Calculated properties

When stannite Cu<sub>2</sub>CdSnSe<sub>4</sub> is calculated with HSE06, the theoretical bandgap is 0.61 eV. In experiments on it, the band gap is 0.96 eV (tetragonal).

We ran HSE06 on DyEr2In3Te6 (C2/m) (remark: 4f levels left out) and found that its theoretical bandgap is 0.20 eV.

When orthorhombic Ni<sub>2</sub>Pd<sub>3</sub>Zn (No. 65) is calculated with r²SCAN, the theoretical bandgap is 0.00 eV.

We ran r²SCAN+U+rVV10 on trigonal LiTlMoBr<sub>6</sub> (No. 147) and found that its theoretical bandgap is 0.65 eV.

When orthorhombic AgBiSe<sub>2</sub> (No. 43) is calculated with HSE06, the theoretical bandgap is 0.75 eV. In experiments on AgBiSe2 (P-3m1), the band gap is 0.6 eV (at an unstated temperature).

We ran HSE06 on Rb3Np3ZrS8 (R-3m) and found that its theoretical bandgap is 0.95 eV.

When cubic BeCr<sub>2</sub>Se<sub>4</sub> (No. 227) is calculated with HSE06, the theoretical bandgap is 1.49 eV.

When MoNiP2 (P63/mmc) is calculated with HSE06, the theoretical bandgap is 0.00 eV.

We ran HSE06 on triclinic C<sub>6</sub>H<sub>17</sub>AsN<sub>2</sub>O<sub>5</sub> (No. 2) and found that its theoretical bandgap is 5.59 eV.

When hexagonal Sr<sub>2</sub>Zn<sub>2</sub>Sb<sub>2</sub>O (No. 194) is calculated with GW (G0W0@r²SCAN), the theoretical bandgap is 1.34 eV.

We ran r²SCAN on RbLaPdO3 (C2/m) and found that its theoretical bandgap is 0.66 eV.

We ran HSE06 on monoclinic ordered Au<sub>3</sub>In<sub>0.5</sub>Al<sub>0.5</sub> (No. 12) and found that its theoretical bandgap is 0.00 eV.

When Fe3VSe4 (P-4) is calculated with r²SCAN, the theoretical bandgap is 0.71 eV.

When monoclinic HoWO<sub>4</sub>Cl (No. 12) is calculated with HSE06 (remark: 4f levels left out), the theoretical bandgap is 4.46 eV.

When monoclinic NdSmCl<sub>3</sub> (No. 12) is calculated with HSE06 (remark: 4f levels left out), the theoretical bandgap is 1.11 eV.

When TiRh4In3 (I4/mmm) is calculated with r²SCAN, the theoretical bandgap is 0.00 eV.

When K4As2O7 (C2/c) is calculated with HSE06, the theoretical bandgap is 5.48 eV.

We ran r²SCAN+rVV10 on AlWReO8 (P3m1) and found that its theoretical bandgap is 3.50 eV.

We ran HSE06 on cubic Mg<sub>3</sub>NF<sub>3</sub> (No. 221) and found that its theoretical bandgap is 5.36 eV.

We ran HSE06 on triclinic C<sub>10</sub>H<sub>11</sub>N<sub>3</sub>O<sub>2</sub> (No. 2) and found that its theoretical bandgap is 2.54 eV.

We ran HSE06 on orthorhombic PaGeSe<sub>3</sub> (No. 26) and found that its theoretical bandgap is 0.56 eV.

We ran HSE06 on PaTiBr6 (C2/m) and found that its theoretical bandgap is 2.24 eV.

When monoclinic C<sub>6</sub>H<sub>14</sub>ClNO<sub>6</sub> (No. 4) is calculated with HSE06, the theoretical bandgap is 7.21 eV.

We ran HSE06 on tetragonal Cs<sub>3</sub>AuF<sub>6</sub> (No. 128) and found that its theoretical bandgap is 3.32 eV.

When Rb2MnPdBr6 (Fm-3m) is calculated with r²SCAN+U+rVV10, the theoretical bandgap is 0.22 eV.

When Sr2Mn2O4Te (Pnma) is calculated with HSE06, the theoretical bandgap is 2.53 eV.

We ran r²SCAN+rVV10 on orthorhombic La<sub>3</sub>GeTe<sub>2</sub> (No. 71) and found that its theoretical bandgap is 0.00 eV.

We ran HSE06 on monoclinic Ag<sub>3</sub>Br<sub>3</sub>Cl<sub>2</sub> (No. 8) and found that its theoretical bandgap is 0.17 eV.

We ran HSE06 on hexagonal SnS<sub>2</sub> (No. 194) and found that its theoretical bandgap is 2.25 eV. In the lab, SnS2 (berndtite, P-3m1) shows a band gap of 2.1 eV.

When monoclinic C<sub>10</sub>H<sub>4</sub>O<sub>9</sub>Sr<sub>2</sub> (No. 15) is calculated with r²SCAN+rVV10, the theoretical bandgap is 3.27 eV.

When triclinic C<sub>15</sub>H<sub>11</sub>BrO<sub>3</sub>S (No. 2) is calculated with HSE06, the theoretical bandgap is 3.90 eV.

When rhombohedral K<sub>4</sub>CePu<sub>3</sub>S<sub>8</sub> (No. 166) is calculated with HSE06, the theoretical bandgap is 2.37 eV.